Benchmark for K3NS2O6·H2O (P-1)

Volume: experiment: 14.07 Å³/atom (diffraction) | calculated: DFT (r2SCAN) 13.91 Å³/atom